DFT results

We ran r2SCAN on BeZnSi$_{2}$As$_{4}$ [I$\bar{4}$] and found that its BTE-calculated LTC along the a axis at room temperature using r2SCAN is 40.39 W/(m·K), its lattice thermal conductivity along the b axis at room temperature (BTE, r2SCAN) is 40.39 W/(m·K), its c-axis phonon thermal conductivity κ$_{ph}$ at room temperature (Boltzmann transport equation, r²SCAN meta-GGA) is 36.21 W/(m·K), its cutoff MFP giving half of the total lattice thermal conductivity at room temperature by the BTE with the r2SCAN meta-GGA is 418.8 nm, its isotopically pure average lattice thermal conductivity at room temperature (r2SCAN, BTE) is 40.81 W/(m·K) and its τ$_{4ph}$⁻¹/τ$_{tot}$⁻¹ for heat-carrying modes (r2SCAN-BTE, T = 300 K) is 8.0 %.

When the (10-10) surface plane of Sc2NaS3 [P63/mmc] is calculated with r2SCAN, the WF is 2.80 eV.

We ran r2SCAN on Tb$_{3}$ReB$_{7}$ [Cmcm] (remark: 4f moments left out) and found that its net spin moment is 0.00 μ_B/atom.

We ran r2SCAN+rVV10 on K3TiS3 [C2/m] and found that its calculated E$_{g}$ is 0.73 eV.

When LaAgTl$_{2}$ [I4/mmm] is calculated with r2SCAN, the shear modulus G is 24 GPa and the Young's modulus (Y) is 62 GPa.

When the (112) surface of NaLaNb4O12 [I4/mmm] is calculated with r2SCAN+rVV10, the γ$_{surf}$ is 1.13 J/m².

When Ba$_{3}$(BO$_{3}$)As [P6$_{3}$/mmc] is calculated with r2SCAN, the volume is 23.1 Å³ per atom. When it is measured, the volume is 22.50 Å³/atom (diffraction).

We ran HSE06 on AgHg$_{2}$AlSe$_{4}$ [I$\bar{4}$] and found that its heat of formation is -0.53 eV/atom.

When Nd2Ga2Ge [Cmcm] is calculated with r2SCAN, the bulk modulus B is 77 GPa.

We ran HSE06 on ZnAlSbTe [R3m] and found that its static dielectric constant ε$_{0}$ is 10.8.

We ran r2SCAN on orthorhombic SrPbO$_{3}$ and found that its bulk modulus B is 124 GPa.

When AlTi2V2N3 [P63/mmc] is calculated with r2SCAN, the calculated E$_{g}$ is 0.00 eV.

When BaZnPF [P4/nmm] is calculated with Boltzmann equation in r2SCAN, the wave-like tunneling fraction of the lattice thermal conductivity at room temperature from the Boltzmann transport equation with r2SCAN is 3.44 %, the κ$_{L}$,max/κ$_{L}$,min at room temperature (r2SCAN, BTE) is 1.41, the lattice thermal conductivity along the least conductive direction at room temperature (BTE, r2SCAN) is 3.76 W/(m·K), the mean ratio of phonon line width to phonon frequency at room temperature (DFT-BTE, r2SCAN) is 2.51 % and the average lattice thermal conductivity at room temperature (r2SCAN) is 4.8 W/(m·K).

We ran r2SCAN on TiVMoSe4 [Cm] and found that its net spin moment is 0.00 μ_B/atom.

When GdTe$_{3}$ [Cmcm] is calculated with r2SCAN+rVV10, the mass per unit volume is 7.40 g/cm³, the energy above the convex hull of competing phases is -19 meV per atom, the atomization energy per atom is 4.04 eV/atom and the Fermi-level density of states is 0.20 per eV per atom.

When Pd$_{3}$Ag$_{5}$ [R$\bar{3}$m] is calculated with r2SCAN+rVV10, the mass per unit volume is 11.17 g/cm³, the energy above the convex hull of competing phases is 4 meV per atom, the atomization energy per atom is 3.72 eV/atom and the Fermi-level density of states is 0.33 per eV per atom.

We ran r2SCAN on the (010) Rb$_{6}$Si$_{10}$O$_{23}$ surface [Amm2] (remark: perhaps lowered by a distortion) and found that its γ$_{surf}$ is 1.26 J/m².

When the (112) Ta$_{3}$Nb$_{7}$ surface [C2/m] is calculated with r2SCAN, the γ$_{surf}$ is 2.32 J/m².

We ran r2SCAN+U on BaSr$_{2}$Y$_{2}$Cu$_{2}$PtO$_{10}$ [Cm] and found that its net spin moment is 0.00 μ_B/atom.

We ran HSE06 on LaN$_{2}$ [C2/c] and found that its net spin moment is 0.00 μ_B/atom.

When rock-salt CaTe is calculated with PBE0, the static dielectric constant ε$_{0}$ is 11.4.

We ran harmonic phonons in HSE06 (as a correction to r2SCAN's) on wurtz-stannite Li$_{2}$CdGeO$_{4}$ and found that its per-axis RMS thermal displacement of Ge atoms at 298 K from HSE06 is 0.0739 Å and its HSE06 Ge-projected mean phonon frequency is 298 cm^-1.

When PdAuO2 [C2/m] (no spin) is calculated with r2SCAN, the volume is 13.6 Å³ per atom.

We ran r2SCAN on the (11-20) surface of Nb3W2Mo4 [P-3m1] and found that its γ$_{surf}$ is 2.96 J/m².

When chalcopyrite CuGaS$_{2}$ is calculated with r2SCAN, the r2SCAN high-frequency relative permittivity is 7.41. Measurements on CuGaS2 (I-42d) find an electronic permittivity of 6.15 (298 K).

When Er$_{2}$InH$_{2}$ [I4/mmm] is calculated with HSE06, the heat of formation is -0.73 eV/atom.

When Ca$_{3}$Al$_{2}$O$_{6}$ [I4/mmm] is calculated with r2SCAN, the BTE-calculated LTC along the a axis at room temperature using r2SCAN is 8.43 W/(m·K), the lattice thermal conductivity along the b axis at room temperature (BTE, r2SCAN) is 8.43 W/(m·K), the c-axis phonon thermal conductivity κ$_{ph}$ at room temperature (Boltzmann transport equation, r²SCAN meta-GGA) is 4.67 W/(m·K), the cutoff MFP giving half of the total lattice thermal conductivity at room temperature by the BTE with the r2SCAN meta-GGA is 5.8 nm, the isotopically pure average lattice thermal conductivity at room temperature (r2SCAN, BTE) is 7.21 W/(m·K) and the τ$_{4ph}$⁻¹/τ$_{tot}$⁻¹ for heat-carrying modes (r2SCAN-BTE, T = 300 K) is 13.6 %.

We ran r2SCAN+rVV10 on Cu2BeSiTe4 [I-42m] and found that its mass per unit volume is 5.64 g/cm³, its energy above the convex hull of competing phases is 33 meV per atom and its atomization energy per atom is 3.52 eV/atom.

We ran AMSET without the carriers' screening of phonons (r2SCAN's bands fitted to HSE06's, with spin-orbit coupling) on Al$_{2}$GeTe [I$\bar{4}$2d] and found that its AMSET electron drift mobility at T = 900 K is 49 cm2/V·s, its maximum n-type power factor at 900 K (AMSET) is 49.1 μW/(cm K²), its n-type Seebeck coefficient S (10¹⁹ cm⁻³, 900 K, AMSET) is -440 μV/K, its zT_max (n-type, 900 K, assumed κ$_{lat}$) is 1.57, its electron drift mobility along the second-best axis at T = 900 K from AMSET is 55 cm2/V·s and its intrinsic electron–polar-phonon scattering rate at 900 K is 69.5 per ps.

When the (11$\bar{1}$) Sr$_{2}$MgGe$_{2}$N$_{2}$ surface [P2$_{1}$/m] is calculated with r2SCAN, the γ$_{surf}$ is 0.60 J/m².

We ran r2SCAN+rVV10 on Hf$_{2}$PbC MAX phase and found that its plasma frequency ω$_{p}$ along a is 6.18 eV, its intraband plasma frequency for b-axis polarisation is 6.18 eV, its intraband plasma frequency for c-axis polarisation is 3.12 eV and its maximum plasma frequency over all directions is 6.18 eV.

When the (30$\bar{3}$1) HoNiCu$_{4}$ surface [P$\bar{6}$m2] (spin-paired calculation) is calculated with r2SCAN, the γ$_{surf}$ is 1.69 J/m².